Simulation summary

Task: estimate the derived from displacements and Berry phases for the dielectric response (r²SCAN+U) result for FeTi4Ge2TaO16 (space group C2/m, monoclinic).
Answer: frequency of the softest polar mode 96 1/cm

Q: What does r²SCAN+rVV10 give for niobium vanadium oxide (NbVO5) (space group P4, tetragonal)?
A: The K0 is 50 GPa.

Q: What does anisotropic Eliashberg theory in r²SCAN give for thulium lead germanide (Tm5Pb2Ge2) (space group Cmce, orthorhombic)?
A: The r2SCAN superconducting critical temperature from the anisotropic Eliashberg equations is 0.0 K.

Task: estimate the r²SCAN result for the (1 1 2) surface plane of silver magnesium gallium sulfide (AgMg2GaS4) (space group I-42m, tetragonal).
Answer: γ_surf 0.8 J/m²

Q: What does Meep, on r²SCAN+U with the gap of HSE06 give for CuTiO3 (space group Ibca)?
A: The wire grid polarizer contrast ratio at 193 nm is 40.8 dB and the wire grid polarizer transmission (193 nm) is 28 %.

Task: estimate the r²SCAN result for ordered Hf0.25Zr0.75N (space group P3m1, trigonal).
Answer: magnetic moment per atom 0.0 Bohr magnetons per atom

Task: estimate the r²SCANh result for barium copper oxide (BaCu6O4) (space group P2_1/c, monoclinic).
Answer: atomic volume 15 Å³ per atom

Task: estimate the HSE result for cobalt scandium oxide (CoScO3) (space group R3c, rhombohedral).
Answer: theoretical bandgap energy 3.5 eV

Task: estimate the r²SCAN+D4 result for Ta2Nb2C3S2 (space group R3m).
Answer: atomic volume 14 Å³ per atom

Task: estimate the HSE result for NiGe2O6 (space group P4_2/mnm, tetragonal).
Answer: theoretical bandgap energy 1.6 eV

Q: What does r²SCAN+rVV10 give for BeIrSbS2 (space group Pca2_1, orthorhombic)?
A: The density is 7.56 g/cm3 and the atomization energy per atom is 4.89 eV/atom.

Task: estimate the HSE result for Ga2Al2Hf3Sn2O16 (space group C2/m).
Answer: theoretical minimum direct band gap 4.79 eV and theoretical fundamental gap including spin–orbit effects 4.79 eV

Q: What does r²SCAN give for the (110) surface of HgCdIn2 (space group P4/mmm)?
A: The γ_surf is 0.3 J/m².

Task: estimate the r²SCAN+U result for CaV4O10 (space group Pmm2).
Answer: atomic volume 13 Å³ per atom

In experiments on SnO2 (P42/mnm), the mean speed of sound is 4.252 km/s (single crystal, Voigt-Reuss-Hill average of ultrasonic elastic constants).
Task: estimate the r²SCAN result for rutile SnO2.
Answer: average sound velocity vm 4.12 km s⁻¹, fastest elastic wave speed in any crystal direction 7.97 km s⁻¹, slowest speed of sound in any crystal direction 2.42 km s⁻¹, longitudinal acoustic impedance of the polycrystalline aggregate 48.4 MRayl and amorphous limit of the lattice thermal conductivity at 300 K from the Cahill model 1.24 W m-1 K-1

Task: estimate the r²SCAN result for KGeNbO5 (space group P21/c).
Answer: density 4.27 g/cm3, energy above the convex hull of competing phases 19 meV atom⁻¹ and atomization energy per atom 5.57 eV/atom

Task: estimate the r²SCAN result for InGe2P (space group Pmn2_1, orthorhombic).
Answer: ion-clamped dielectric constant (r²SCAN) 13.50

Task: estimate the HSE06+D3 result for ordered Cd0.5Zn0.5S (space group I-42d, tetragonal).
Answer: theoretical minimum direct band gap 2.70 eV, density 4.63 g/cm3 and energy above the convex hull of competing phases 6 meV atom⁻¹

Q: What does HSE give for Li2Sr2Ca2Ge2Te4Se3 (space group R-3m, rhombohedral)?
A: The theoretical minimum direct band gap is 2.33 eV and the theoretical fundamental gap including spin–orbit effects is 1.87 eV.

Task: estimate the r²SCAN result for intermetallic Ho14Ni3Ga3 (space group P4_2/nmc, tetragonal).
Answer: signed spin polarisation of the current (majority +, minority −) 0.00 %

Task: estimate the a photodiode's simulation (drift-diffusion from r²SCAN+rVV10 and HSE06, with an input set by hand) result for In3As2P (space group Cmc2_1, orthorhombic) (wavelength: 850, thickness: 1500, diameter: 30, bias: 3, gap: HSE06, bands: hse06, hole mobility: 200) (remark: with an input set by hand).
Answer: photodetector bandwidth 35.93 GHz, quantum efficiency η at λ = 850 nm 100 %, bandwidth-efficiency product (BEP) 35.82 GHz and saturation photocurrent per unit area 4357.1 A/cm²

Task: estimate the r²SCAN result for scandium nickel boride (Sc4NiB6) (space group Cmmm, orthorhombic).
Answer: shear modulus G 136 GPa and elastic modulus 321 GPa

Q: What does HSE give for SbAsSe3 (space group R3m, rhombohedral)?
A: The theoretical minimum direct band gap is 0.66 eV.

Q: What does r²SCAN give for rubidium lutetium fluoride (RbLuF4) (space group P2_1/m, monoclinic)?
A: The density is 5.57 g/cm3, the energy above the convex hull of competing phases is 16 meV atom⁻¹ and the atomization energy per atom is 5.37 eV/atom.

Q: What does HSE give for intermetallic WRu2Zn (space group Fm-3m, cubic)?
A: The atomic volume is 14 Å³ per atom.

Q: What does Boltzmann equation in r²SCAN+U give for magnesium vanadium oxide (Mg3VO4) (space group P2/c, monoclinic)?
A: The average phonon linewidth-to-frequency ratio at 300 K from the Boltzmann transport equation with r2SCAN+U is 0.66 %.

Q: What does r²SCAN give for intermetallic Ag4CdSn (space group F-43m, cubic)?
A: The density is 9.24 g/cm3, the energy above the convex hull of competing phases is 124 meV atom⁻¹, the atomization energy per atom is 2.55 eV/atom and the density of states at the Fermi energy is 0.23 per eV per atom.

Task: estimate the r²SCAN result for TlMgBO3 (space group P2_13, cubic).
Answer: density 5.77 g/cm3, energy above the convex hull of competing phases 62 meV atom⁻¹ and atomization energy per atom 5.35 eV/atom

Task: estimate the r²SCAN+rVV10 with independent particles and HSE06's gap result for GeAs2S (space group Pmn2_1, orthorhombic).
Answer: variation of the optical absorption onset with polarisation 0.72 eV, high-frequency dielectric constant ε∞ in the independent-particle approximation 12.53, theoretical maximum solar cell efficiency for a film 500 nm thick 24.9 % and optical absorption coefficient α at 589 nm 9.60 per μm

Q: What does a learned potential, on a structure that the potential relaxed and DFT didn't give for barium bismuth oxide (BaBi4O) (space group C2/m, monoclinic)?
A: The volume of the MLFF-optimized structure without DFT optimization is 32.15 Å³ per atom, the MLFF formation energy E_form of the MLFF-optimised structure without DFT re-optimisation is -0.833 eV/atom and the MLIP energy above competing phases (MLIP-relaxed structure, no DFT relaxation) is 125 meV atom⁻¹.

Q: What does r²SCAN give for intermetallic FeCo3Ni2 (space group Cmmm, orthorhombic)?
A: The max. atomic moment is 3.00 Bohr magnetons, the net magnetization is 1.73 T, the magnitude of the spin polarization at the Fermi level is 70 % and the E(lowest non-FM order) − E(FM) is 95 meV per magnetic atom.

Task: estimate the r²SCAN result for barium lanthanum aluminum oxide (BaLaAlO4) (space group P2_12_12_1, orthorhombic).
Answer: density 5.83 g/cm3, energy above the convex hull of competing phases -12 meV atom⁻¹ and atomization energy per atom 6.40 eV/atom